Calculated properties

compound & space group & case & theory & result & lab value \\
\hline
SnMg₄Ge & #123 & - & PBEsol & G_VRH 32.95 GPa; Hill-averaged Young's modulus 80.43 GPa; elastic constant C11 87.80 GPa; elastic constant C12 27.27 GPa; elastic constant C13 27.59 GPa; elastic constant C33 91.45 GPa & - \\
B3AlIn2N6 & P31m & - & LDA & conduction-band effective mass 0.33 m0 & - \\
SnGe3Se3Te & Pm & - & rev-vdW-DF2 & formation enthalpy -0.24 eV per atom & - \\
CuAu-ordered AlGaN₂ & - & -3% uniaxial strain along [001], other dimensions held & GW (G0W0@PBE) & calculated direct band gap 4.621 eV & - \\
Ga₆PAs₂Sb₃ & #6 & - & PBEsol & formation enthalpy -0.19 eV per atom & - \\
MoWO₆ & #85 & - & LDA & calculated bandgap 0.83 eV & - \\
Ta₅HfN₆ & #187 & - & PW91 & near-Fermi-level density of states (DOS, window half-width ≈ 0.4 eV) 0.210 states/eV per atom & - \\
CuNaSe & #129 & -1.2% uniaxial strain along [110] & PBEsol & lattice parameter a 4.010 angstrom; unit cell dimension c 6.831 angstrom; density ρ 5.004 g/cc; average nearest-neighbor distance 2.647 angstrom; shortest center-to-vertex distance in the Se coordination polyhedron 2.508 angstrom; longest Se bond length in the first coordination shell 2.508 angstrom & unstrained CuNaSe (P4/nmm): a = 4.1, c = 6.82 Å (diffraction) \\